Calculated properties

Task: estimate the rev-vdW-DF2 result for the (11-20) facet of ordered AlP0.2As0.8 in R3m, No. 160 (4.0 Å film) (remark: doubtful: it includes the strain energy of another functional's geometry).
Answer: surface energy 0.76 J/m2

Task: estimate the LDA result for the (11-20) surface of TaNbC2 in P-6m2 (9.2 Å film).
Answer: computed band gap 0.00 eV

Q: What does PBEsol give for a free-standing 2D crystal of tungsten ditelluride (WTe2)?
A: The work function is 4.43 eV.

Q: What does LDA give for the (010) surface of Ge2Sb2Se5 in Cm (11.2 Å film)?
A: The electron affinity is 4.25 eV.

Q: What does LDA give for inverse Heusler Mn2CoSi?
A: The density of states within about 0.4 eV of the Fermi level is 0.783 states/eV per atom and the largest spin moment on one atom is 2.432 μB.

Task: estimate the WC result for the (10-10) surface of Al6As5P in P31m (18.1 Å film).
Answer: ionization energy 5.24 eV

Q: What does PBEsol give for the (101) surface of ZnIn2 in I4/mcm (10.9 Å film)?
A: The density of states within about 0.2 eV of the Fermi level is 0.495 states/eV per atom.

Task: estimate the PBE result for Sb substituting for Hg in HgZnSe2 in R3m (1 in 7).
Answer: lattice constant a 4.211 Å, lattice constant c 21.57 Å, mean distance from the doped site to its 4 nearest neighbours 2.795 Å and change in volume per atom 1.942 %

Q: What does r²SCAN give for ordered Mg0.2Zn0.8S0.8Se0.2 in R3m, No. 160?
A: The mean electron mass is 0.19 m_e.

Task: estimate the r2SCAN+rVV10 result for a Cl substitutional on O in titanium dioxide-II (1 in 16) (remark: doubtful: it includes the strain energy of another functional's geometry).
Answer: substitution energy 3.97 eV

Q: What does PBE give for Te substituting for S in a sheet of B6C3SeS2 (1 in 6) (remark: doubtful)?
A: The ionization energy is 4.50 eV.

Q: What does MACE-MPA-0 (machine-learned potential) give for neutral Pt on the Se site (site 3 of 3) in SnPtSSe3 in P3m1, No. 156 (24-atom cell, from the pure elements) (remark: doubtful: it includes the strain energy of another functional's geometry)?
A: The defect formation energy is 0.86 eV.

Task: estimate the PBE+D3(BJ) result for a free-standing 2D crystal of WSSe in Cm, No. 8 (2 layers).
Answer: computed band gap 1.10 eV
Measurements on WSSe (P3m1) find an optical gap of 1.9 eV (film, 1 layer, 0 K, photoluminescence).

Task: estimate the HSE06@PBE result for the (10-10) surface of MgZnO2 in R-3m (3.5 Å film).
Answer: computed band gap 2.96 eV
As measured, MgZnO2 (alloy, P63mc) has a band gap of 4.5 eV (film).

Task: estimate the PBEsol result for rock-salt SnTe in Fm-3m (remark: doubtful).
Answer: shear modulus (Hill average) 31.57 GPa, Young's modulus (Hill average) 77.58 GPa, elastic constant C11 139.8 GPa, elastic constant C12 1.56 GPa, elastic constant C44 17.52 GPa and Poisson's ratio (Hill average) 0.229
Experimentally, it has a shear modulus of 20.8 GPa (isotropic average of measured elastic constants), a Young's modulus of 51.2 GPa (ultrasonic pulse echo), a C11 of 109.3 GPa (cubic, 293 K), a C12 of 7.5 GPa (298 K), a C44 of 11.33 GPa (rock salt, 300 K) and a Poisson's ratio of 0.3 (ultrasonic pulse echo).

Q: What does r²SCAN give for IrPtGe2 in Pmn2_1, No. 31?
A: The density of states within about 0.4 eV of the Fermi level is 0.162 states/eV per atom.